First-principles data

formula & symmetry & system & method & remark & result & measured \\
\hline
tetragonal In$_3$Au$_2$P$_5$ & P4/mmm & lattice fixed to that of In$_3$Ga$_2$P$_5$ & WC+SOC & - & density of states within about 0.2 eV of the Fermi level 0.463 states/eV per atom & - \\
VSn2 & P6222 & - & DFT (r2SCAN) & - & density of states within about 0.2 eV of the Fermi level 0.243 states/eV per atom; spin polarisation near the Fermi level -87.41 %; largest spin moment on one atom 1.192 μB; energy relative to the P6422 structure 0.00 meV/atom & - \\
CsCl-type VRu & - & initial structure: P4/mmm & DFT (PBEsol) & - & density of states within about 0.2 eV of the Fermi level 1.610 states/eV per atom; mean Fermi velocity 3.075 10⁵ m/s; shear modulus (Hill average) 84.92 GPa; Young's modulus (Hill average) 231.1 GPa; elastic constant C11 355.2 GPa; elastic constant C12 236.6 GPa & - \\
hexagonal Zr$_3$Co$_2$Cu$_3$ & P$\bar{6}$2m & uniaxial strain ε = -1.5% along [0001] & MS-PBEl & - & density of states within about 0.2 eV of the Fermi level 0.837 states/eV per atom & - \\
Cd3SeTe2 & Immm & - & WC & - & density of states within about 0.2 eV of the Fermi level 0.385 states/eV per atom & - \\
fct CoPt & - & uniaxial strain ε = +0.5% along [001] & DFT (PBEsol) & - & density of states within about 0.2 eV of the Fermi level 1.078 states/eV per atom; mean Fermi velocity 3.876 10⁵ m/s; spin polarisation near the Fermi level -62.06 %; largest spin moment on one atom 1.838 μB; energy relative to the unstrained cell 0.150 meV/atom; uniaxial stress, positive in tension 1.209 GPa & CoPt (P4/mmm): ordered moment 1.7 μB (for Co, on a powder) \\
Ta5Mn4Co & P4/mmm & - & DFT (LDA) & - & density of states within about 0.2 eV of the Fermi level 0.592 states/eV per atom; spin polarisation near the Fermi level 9.96 %; largest spin moment on one atom 0.626 μB & - \\
monoclinic SnBiS & C2/m & - & r2SCAN+rVV10 & - & density of states within about 0.2 eV of the Fermi level 0.214 states/eV per atom & - \\
Cr6PdGa & Pm-3 & - & DFT (r2SCAN) & doubtful & density of states within about 0.2 eV of the Fermi level 0.946 states/eV per atom & - \\
hexagonal BaRh$_3$Ni$_2$ & P6/mmm & - & DFT (PBEsol) & - & density of states within about 0.2 eV of the Fermi level 1.251 states/eV per atom; shear modulus (Hill average) 64.14 GPa; Young's modulus (Hill average) 168.8 GPa; elastic constant C11 217.9 GPa; elastic constant C12 108.0 GPa; elastic constant C13 115.9 GPa & - \\
monoclinic ordered Sb$_2$S$_{0.5}$Se$_{2.5}$ & C2/m & biaxially strained by -1.2% in the (001) plane & TPSS & - & density of states within about 0.2 eV of the Fermi level 0.141 states/eV per atom & - \\
trigonal Ga$_2$AlNAs$_2$ & P$\bar{3}$m1 & lattice fixed to that of In$_2$AlNAs$_2$ & OFR2 & - & density of states within about 0.2 eV of the Fermi level 0.414 states/eV per atom & - \\
tetragonal Ag$_2$CoSiTe$_4$ & I$\bar{4}$2m & - & DFT (r2SCAN) & - & density of states within about 0.2 eV of the Fermi level 0.211 states/eV per atom; spin polarisation near the Fermi level -88.85 %; largest spin moment on one atom 2.303 μB & - \\
hexagonal Pt$_2$In & P6$_3$/mmc & biaxially strained by -2% in the (0001) plane & MS0 & - & density of states within about 0.2 eV of the Fermi level 0.286 states/eV per atom; energy relative to the unstrained cell 20.29 meV/atom; mean in-plane stress, positive in tension -10.21 GPa & - \\
InLaPd2 & R-3m & - & SCAN & - & density of states within about 0.2 eV of the Fermi level 0.503 states/eV per atom; mean Fermi velocity 6.137 10⁵ m/s & - \\
tetragonal Ba$_2$Cu$_2$PSbF$_2$ & P4mm & lattice fixed to that of Ba$_2$Cu$_2$AsSbF$_2$ & DFT (PBEsol) & - & density of states within about 0.2 eV of the Fermi level 0.342 states/eV per atom & - \\
cubic WMg$_6$ & Fm$\bar{3}$m & - & optB88-vdW & - & density of states within about 0.2 eV of the Fermi level 1.003 states/eV per atom; shear modulus (Hill average) 31.61 GPa; Young's modulus (Hill average) 79.78 GPa; elastic constant C11 81.10 GPa; elastic constant C12 43.26 GPa; elastic constant C44 44.58 GPa & - \\
tetragonal NpCuSbO & P4/nmm & applied [110]–[001] shear of +3.6% & WC & - & density of states within about 0.2 eV of the Fermi level 1.530 states/eV per atom; spin polarisation near the Fermi level 86.79 %; largest spin moment on one atom 3.184 μB & - \\
trigonal Eu$_2$O$_2$S & P$\bar{3}$m1 & - & OFR2 & - & density of states within about 0.2 eV of the Fermi level 1.345 states/eV per atom; spin polarisation near the Fermi level 100 %; largest spin moment on one atom 5.887 μB & - \\
NiAgPt & Imma & at 4.5 GPa & DFT (r2SCAN) & - & density of states within about 0.2 eV of the Fermi level 0.681 states/eV per atom; spin polarisation near the Fermi level -62.21 %; largest spin moment on one atom 0.830 μB & - \\
AlB2-type titanium diboride & P6/mmm & uniaxial strain ε = +2.4% along [11$\bar{2}$0] & v2-sregTM & - & density of states within about 0.2 eV of the Fermi level 0.134 states/eV per atom & - \\
YLuTi2O6 & P-3m1 & on the lattice of YLuAl2O6 & DFT (PBEsol) & - & density of states within about 0.2 eV of the Fermi level 0.476 states/eV per atom; spin polarisation near the Fermi level 40.02 %; largest spin moment on one atom 0.164 μB & - \\
La4SnPTe2 & P2/m & - & DFT (LDA) & - & density of states within about 0.2 eV of the Fermi level 0.359 states/eV per atom & - \\
TaW3C2N2 & Cm & +1.6% uniaxial strain along [001], other dimensions held & DFT (PBEsol) & - & density of states within about 0.2 eV of the Fermi level 0.230 states/eV per atom; energy relative to the unstrained cell 5.938 meV/atom; uniaxial stress, positive in tension 11.46 GPa & - \\